DFT results

m-ZrO2, external pressure of 6 GPa
functional: PBEsol
bulk modulus K: 172 GPa
experiment: ZrO2 (P21/c) at ambient pressure: bulk modulus 187 GPa (single crystal, average of single-crystal elastic constants from Brillouin scattering)

AlB2P3 (Imm2)
functional: PET-OMAD-S (machine-learned potential)
bulk modulus K: 128 GPa

cubic antiperovskite Sr3SnO
functional: PBEsol
bulk modulus K: 49 GPa

AlBAs2 (R3m), under biaxial strain of -1.5% in the (0001) plane
functional: PBEsol
bulk modulus K: 99 GPa

Ba2SrAl3Ge3H3 (R3)
functional: PET-OMAD-S (machine-learned potential)
bulk modulus K: 48 GPa

TiRhCoAl (P4mm)
functional: PBEsol
bulk modulus K: 202 GPa

B1 MgO
functional: PBEsol
bulk modulus K: 158 GPa
experiment: bulk modulus 163 GPa (300 K, adiabatic)

VWN2 (Imm2)
functional: PBEsol
bulk modulus K: 386 GPa

WTiN (R3m)
functional: SevenNet-l3i5 (machine-learned potential)
bulk modulus K: 236 GPa

KF (Fm-3m), external pressure of 5 GPa
functional: PBE
bulk modulus K: 52 GPa
experiment: KF (Fm-3m) at ambient pressure: bulk modulus 31.7 GPa (295 K, average of room-temperature measurements in Landolt-Börnstein)

Nb4Ru2CN (P-3m1)
functional: r2SCAN
bulk modulus K: 255 GPa

CaC2-type BaO2
functional: LDA
bulk modulus K: 91 GPa
experiment: bulk modulus 105 GPa

epsilon-HfH2
functional: PBEsol
bulk modulus K: 155 GPa

MgZnSe2 (P3m1)
functional: PET-MAD-S 1.6 (machine-learned potential)
bulk modulus K: 53 GPa

delafossite CuGaO2 (R-3m), at 5 GPa
functional: PET-OMAD-S (machine-learned potential)
bulk modulus K: 185 GPa
experiment: CuGaO2 (delafossite, R-3m) at ambient pressure: bulk modulus 202 GPa (powder)

zinc-blende GaAs (F-43m), at 4 GPa
functional: PET-OMAD-S (machine-learned potential)
bulk modulus K: 83 GPa
experiment: GaAs (F-43m) at ambient pressure: bulk modulus 74.8 GPa (single crystal, 300 K, from single-crystal elastic constants)

AgNO3 (R-3c)
functional: PBEsol
bulk modulus K: 47 GPa
experiment: AgNO3 (Pbca): bulk modulus 28.8 GPa

MgZn2S2Se (I-4m2)
functional: PET-OMat-S (machine-learned potential)
bulk modulus K: 59 GPa

YLuP2O8 (I-4m2)
functional: PBEsol
bulk modulus K: 152 GPa

zinc-blende InP (F-43m), external pressure of 6 GPa
functional: PET-OMAD-S (machine-learned potential)
bulk modulus K: 92 GPa
experiment: InP (F-43m) at ambient pressure: bulk modulus 71 GPa (from measured elastic constants)

BeZnS2 (P-4m2)
functional: PET-OMAD-S (machine-learned potential)
bulk modulus K: 84 GPa

NiSe2 (Pa-3)
functional: PBEsol
bulk modulus K: 111 GPa

Zn2STe (P-4m2)
functional: PBEsol
bulk modulus K: 62 GPa

ZnTe (P63/mmc)
functional: PBEsol
bulk modulus K: 64 GPa
experiment: ZnTe (cubic ZnS type, F-43m): bulk modulus 51 GPa (mean cation polyhedral modulus, equals crystal's by symmetry)

LuIn3 (Pm-3m)
functional: PBEsol
bulk modulus K: 63 GPa

RbKMg2F6 (Fm-3m)
functional: PET-OMAD-S (machine-learned potential)
bulk modulus K: 73 GPa

bcc Li
functional: r2SCAN
bulk modulus K: 13 GPa
experiment: bulk modulus 11.6 GPa (experimental value quoted from Kittel's table)

NbAlC2 (P3m1)
functional: r2SCAN
bulk modulus K: 142 GPa

half-Heusler LuPdSb (F-43m)
functional: PET-OMat-S (machine-learned potential)
bulk modulus K: 92 GPa

RuNi (R-3m)
functional: PBEsol
bulk modulus K: 285 GPa

NaCl-type CsI
functional: PBEsol
bulk modulus K: 10 GPa
experiment: CsI (cubic, Pm-3m): bulk modulus 13 GPa (polycrystal, 293 K)

RbO3I (R3m)
functional: SevenNet-0 (machine-learned potential)
bulk modulus K: 20 GPa